Simulation summary

Within LAK, ZrTaWN3 (space group P3m1) (at 10 GPa) is found to have a theoretical band gap of 0.0 eV. Within DFT-PBEsol, AgCrSeTe (space group R3m) (at 8 GPa) is found to have a theoretical band gap of 0.0 eV. LaScO3 (space group P3m1) was studied in DFT (LDA), where its theoretical band gap equals 3.4 eV. When LaScO3 (Pnma) is measured, the band gap is 6.0 eV (onset of optical conductivity). PdAu (space group R-3m) (+0.75% biaxial strain in the (10-10) plane) was studied in revPBE, where its theoretical band gap equals 0.0 eV. Within DFT-r2SCAN, AcH2 (space group Fm-3m) (-2.25% uniaxial strain along [111], other dimensions held) is found to have a theoretical band gap of 0.0 eV. NiAs-type NiBi (space group P63/mmc) (+0.8% biaxial strain in the (11-20) plane) was studied in DFT (LDA), where its theoretical band gap equals 0.0 eV. As measured, unstrained NiBi (B8_1, P63/mmc) has a band gap of 0 eV (a metal, no gap). ZrGeO4 (space group Cmmm) was studied in r2SCAN+D3(BJ), where its theoretical band gap equals 2.0 eV. Within DFT-HSE06, PbSc2TiO6 (space group R32) (at 6 GPa) is found to have a theoretical band gap of 2.4 eV. Within DFT-PBE, TaRuCo2 (space group P4/mmm) (+1.5% shear strain between [001] and [110]) is found to have a theoretical band gap of 0.0 eV. Cu3VSeS3 (space group R3m) (+2.25% biaxial strain in the (0001) plane, other dimensions held) was studied in PBE0, where its theoretical band gap equals 2.8 eV. Within GW (G₀W₀@PBE), brucite MgH2O2 (+6.75% shear strain between [0001] and [1-100]) is found to have a theoretical band gap of 7.4 eV. In3AlN4 (space group R3m) (-1% biaxial strain in the (10-10) plane) was studied in DFT-PBEsol (remark: doubtful: the gap is so narrow that the bands may be crossed or inverted), where its theoretical band gap equals 0.1 eV. Within DFT-HSE06, IrBi2 (space group P2_1/c) (remark: doubtful: the step to a band edge, which was taken from another method's bands, may not hold here) is found to have a theoretical band gap of 0.0 eV. In experiments on it, the band gap is 0 eV (monoclinic, a metal, no gap). Within DFT-PBE, PbTiSb2 (space group R3m) is found to have a theoretical band gap of 0.0 eV. Within DFT-HSE06, ordered W0.5Mo0.5SeTe (space group P-6m2) (-2.25% biaxial strain in the (0001) plane) is found to have a theoretical band gap of 0.8 eV. Within PW91+U, zinc-blende ZnS (space group F-43m) is found to have a theoretical band gap of 2.6 eV. Measurements on ZnS (F-43m) find a band gap of 3.6 eV (sphalerite).